PBE+D3(BJ) run on monoclinic Cd2AsPTe6 [Cm], -0.75% uniaxial deformation along [010] finished: theoretical energy gap = 0.00 eV
B3LYP run on tetragonal KLaTi2O6 [P4/mmm] finished: theoretical energy gap = 3.47 eV
GGA-PBEsol run on PbSn [Pmma] finished: frequency of the lowest Γ-point optical mode (negative values denote imaginary frequencies) = 14.46 cm-1
GGA-PBEsol run on orthorhombic ordered InP0.5As0.5 [Pmn21] finished: bulk modulus B = 60 GPa
GGA-PBEsol run on monoclinic ordered MgS0.75Te0.25 [Pm] finished: conduction-band effective mass = 0.23 m_e
PET-OMat-S (machine-learned potential) run on trigonal HfSi2C3 [P3m1] finished: elastic tensor component C44 = 30.31 GPa, polycrystalline Poisson's ratio ν (Hill average) = 0.311, polycrystalline P-wave velocity = 6.692 km/s, polycrystalline transverse sound velocity = 3.503 km/s, Debye characteristic temperature from elastic data = 504.7 K
GGA-PBEsol run on rhombohedral VNbC2 [R-3m], cell parameters taken from TaNbC2 finished: density of states within about 0.2 eV of the Fermi energy = 0.492 states/eV per atom, mean Fermi velocity ⟨vF⟩ = 4.369 10⁵ m/s
r2SCAN meta-GGA run on orthorhombic PtSn4 [Ccce], -3.6% (001) biaxial strain finished: lattice constant a = 6.236 Å, unit-cell parameter b = 11.11 Å, unit-cell parameter c = 6.591 Å, theoretical density = 9.741 g/cm3, average nearest-neighbour interatomic distance = 2.767 Å, minimum first-shell distance around Sn = 2.767 Å; vs lab value: PtSn4 (Ccce): a = 6.419 Å (298 K, Bond X-ray diffractometry, on the paper's own axes)